MoSSe in P-6m2, neutral Se-on-S antisite (Se_{S}), 24-atom supercell at +2% (0001) epitaxial strain | rev-vdW-DF2 | calculated largest energy gap near the Fermi level 0.505 eV | calculated energy gap between occupied and unoccupied states 0.505 eV [experimental value: MoSSe (Janus 1H monolayer, P3m1): optical gap 1.75 eV (monolayer, 77 K, photoluminescence)]
GaCsS2-mC16, (001) facet, slab thickness = 11.0 Å | PBE | valence band maximum below the vacuum level 5.2 eV
Al in I4/mmm, Zn on a lattice site (Zn_{Al}), site fraction 1/36 | MACE-MPA-0 (machine-learned potential) | energy of substitution 0.1 eV
BN in Fmm2 | LDA | cell volume per atom 9 Å³/atom [experimental value: BN (F-43m): volume 5.91 Å³/atom (diffraction)]
SnSiO4 in I41/amd, (110) facet, slab thickness = 4.6 Å | PBE | surface energy σ 0.9 J/m^2
WTiGe2Si2 in C2, (100) facet, slab thickness = 4.2 Å | LDA | density of states within about 0.2 eV of the Fermi energy 0.601 states/eV per atom
WSeS, sheet | r²SCAN | highest zone-center phonon frequency of the computed cell 410.4 cm^-1
CdMg3S4 in Pm-3m, neutral S self-interstitial (S_{i}), 32-atom host supercell | HSE06@PBE | calculated largest energy gap near the Fermi level 1.412 eV | calculated energy gap between occupied and unoccupied states 1.412 eV
Sb4Se3Te3, Cl substituting for Se (6-fold site) in a sheet, 1 in 6 | r²SCAN | length of lattice vector a 4.241 angstrom | length of lattice vector b 7.117 angstrom | z_max − z_min of the atomic positions 7.605 angstrom | average of the 6 shortest interatomic distances from the doping site 3.146 angstrom | ΔA_atom/A_atom 1.216 %
NiCoB2 in Amm2 | SevenNet-l3i5 (machine-learned potential) (remark: without LO-TO splitting) | ω_max(Γ) 691 cm^-1
Co2NiS4 in I41/amd, neutral Co self-interstitial (Co_{i}), supercell size: 28 atoms, reference: pure elements | PBEsol | energy of formation 0.4 eV
WGe2 in I4/mmm, (100) facet, slab thickness = 10.0 Å | PBE | density of states within about 0.2 eV of the Fermi energy 0.595 states/eV per atom
RhSb3 in Im-3, (110) surface, 3.3 Å film | LDA | surface energy σ 1.1 J/m^2
AlBN2 in R3m, (11-20) facet, slab thickness = 4.3 Å | PBEsol | electron affinity (EA) 3.8 eV
Ti2LiO4 in I41/amd, Fe replacing Li (Fe_{Li}), site fraction 1/4 | PBE | energy of substitution 3.8 eV
Cu2CsI3 in Cmcm, neutral I monovacancy (V_{I}) (4-fold site), supercell size: 24 atoms, reference: pure elements | r²SCAN (remark: doubtful: it includes the strain energy of another functional's geometry) | energy of formation 2.6 eV